DFT results

crystal; symmetry; system; functional; remark; result; observed
orthorhombic SmMnB4; Pbam; -; DFT-r2SCAN; -; E_form -0.6 eV per atom; -
monoclinic niobium iridium tetratelluride; P2/m; (11-1) face; r²SCAN+rVV10; perhaps lowered by a distortion; specific surface energy 0.2 J m⁻²; -
double perovskite tricalcium tungstate; -; -; G₀W₀@r²SCAN; -; calculated G0W0 band gap 5.29 eV; band gap = 3.6 eV (powder, diffuse reflectance)
tetragonal PbMg8Hg16Cd7S32; I-42m; -; HSEsol; -; calculated bandgap energy 1.2 eV; -
CaY2Te4; P2/m; -; DFT-r2SCAN; -; net spin moment 0.0 Bohr magnetons per atom; -
cubic W3Fe3N; Fd-3m; (111) face; DFT-r2SCAN; -; specific surface energy 2.5 J m⁻²; -
cubic Ti12Ni4CdAl8C4; F-43m; without spin polarization; DFT-r2SCAN; -; E_form -0.6 eV per atom; -
tetragonal TiSnO4; P-421m; -; the study of doping limits (r²SCAN, against HSE06's band edges); -; "p-type doping limit above the VBM 1.34 eV; n-type dopability limit below the conduction-band minimum (CBM) -0.12 eV; minimum of the electron and hole doping limits -0.12 eV"; -
tetragonal Zr2N; P42/mnm; -; r²SCAN+rVV10; -; calculated bandgap energy 0.0 eV; -
monoclinic Si31O60(AsO4); C2; -; DFT-r2SCAN; -; E_form -2.9 eV per atom; -
monoclinic CoNi3Ge4; P21/m; (012) face; DFT-r2SCAN; -; H adsorption energy (r2SCAN) -0.29 eV; -
monoclinic Sc3Zr2; C2/m; -; DFT-r2SCAN; -; atomic volume 24 A^3/atom; -
tetragonal SrCu9Si4; I4/mcm; (001) face; RPBE; -; "RPBE adsorption energy of O -0.42 eV; adsorption energy of CO calculated with the RPBE functional -0.74 eV; RPBE-calculated ΔE_ads(O) − ΔE_ads(CO) 0.31 eV"; -
Na6Sr18CdRu5O36; P-3; -; DFT-r2SCAN; -; "crystal density 5.18 g/cc; energy above the convex hull of competing phases 18 meV atom⁻¹; cohesive energy per atom 4.98 eV per atom; total DOS at the Fermi energy 0.25 per eV per atom"; -
trigonal Hf2NbC3; P-3m1; -; r²SCAN+rVV10; -; calculated bandgap energy 0.0 eV; -
tetragonal Ta2Nb3; I4/mmm; (103) face; DFT-r2SCAN; -; work function 4.1 eV; -
orthorhombic Ti5VIr6; Immm; (123) face; DFT-r2SCAN; -; specific surface energy 2.2 J m⁻²; -
orthorhombic Cs2Zn3S4; Ibam; -; r²SCAN+rVV10; -; E_form -1.2 eV per atom; -
cubic CuPd5Se8; F-43m; (100) face; DFT-r2SCAN; -; specific surface energy 0.6 J m⁻²; -
orthorhombic silicon triboride; Imma; H at an interstitial site (H_{i}); the study of a defect (r²SCAN, against HSE06's band edges); -; defect formation energy at mid-gap under the most favorable growth conditions 1.41 eV; -
cubic ZrCo4Al; F-43m; -; DFT-r2SCAN; -; E_form -0.3 eV per atom; -
Zr5ZnSn3; P63/mcm; -; DFT-r2SCAN; -; net spin moment 0.0 Bohr magnetons per atom; -
Sr5Fe5O14; C2/m; -; DFT-r2SCAN; -; "crystal density 5.45 g/cc; energy above the convex hull of competing phases 3 meV atom⁻¹; cohesive energy per atom 5.33 eV per atom; total DOS at the Fermi energy 0.07 per eV per atom"; -
L12-ordered CuAu3; -; neutral Cu vacancy (V_{Cu}); DFT-r2SCAN; -; M_tot(with vacancy) − M_tot(pristine) 0.00 μB; -
β-Cu2V2O7; C2/c; (011) surface; DFT-r2SCAN; -; ionisation energy 7.7 eV; -
monoclinic Ho2IrGa3; Cm; -; DFT-r2SCAN; -; E_form -0.8 eV per atom; -
tetragonal Zr2Cd; I4/mmm; -; DFT-r2SCAN; -; E_form -0.1 eV per atom; -
trigonal Ga2Al4O9; P-3c1; Li at an interstitial site (Li_{i}); r²SCAN, against HSE06's band edges; -; "donor level below the CBM 0.53 eV; distance of the deepest charge transition level from the closer band edge 0.53 eV"; -
Zr2Ni2Si3; Cmcm; compare: mixture; RPBE; -; E_g (RPBE) 0.00 eV; -
inverse perovskite Ca3SnO; -; -; DFT-r2SCAN; -; atomic volume 22 A^3/atom; volume = 22.59 Å³/atom (diffraction)
rhombohedral CaGa2O(BO3)2; R32; (10-14) face; DFT-r2SCAN; -; specific surface energy 0.8 J m⁻²; -
tetragonal MnFe4SiB2; I4/mcm; (310) face; DFT-r2SCAN; -; work function 4.5 eV; -